Calculated properties

PET-OMAD-S (machine-learned potential) gives In2TeS (Pmn2_1, no. 31) a volume of 27.5 Å³/atom.
Measurements on Cs3AsO4 (Pnma) find a volume of 23.30 Å³/atom (diffraction). DFT-HSE06 gives Cs3AsO4 (P63) a volume of 30.2 Å³/atom.
Experiment gives ZnAl2S4 (Fd-3m) a volume of 17.88 Å³/atom (diffraction). DFT (LDA) gives ZnAl2S4 (R-3m, no. 166) a volume of 19.2 Å³/atom.
DFT-HSE06 gives Sn2GeSiAs4 (I-42m, no. 121) a volume of 25.3 Å³/atom.
DFT (LDA) gives Ta7Mo (P4/mmm, no. 123) a volume of 17.0 Å³/atom.
DFT-HSE06 predicts that Gd3Cu2AgO6 (C2/m) has a volume of 16.5 Å³/atom.
DFT-PBEsol predicts that WRu3 (Pmm2, no. 25) has a volume of 13.9 Å³/atom.
SCAN+rVV10 predicts that H2HgNCl (Pmma, no. 51) (+1% strain applied along the [010] axis) has a volume of 14.9 Å³/atom.
r²SCAN+D3(BJ)-ATM gives RbReCl6 (R-3, no. 148) a volume of 26.2 Å³/atom.
BLYP gives Ba3GeO5 (P-43m, no. 215) a volume of 20.4 Å³/atom.
r²SCAN+SOC predicts that WV3C4 (Amm2, no. 38) has a volume of 11.7 Å³/atom.
DFT-PBEsol predicts that SnSi6C (Pm, no. 6) (under biaxial strain of -1.5% in the (100) plane) has a volume of 17.9 Å³/atom.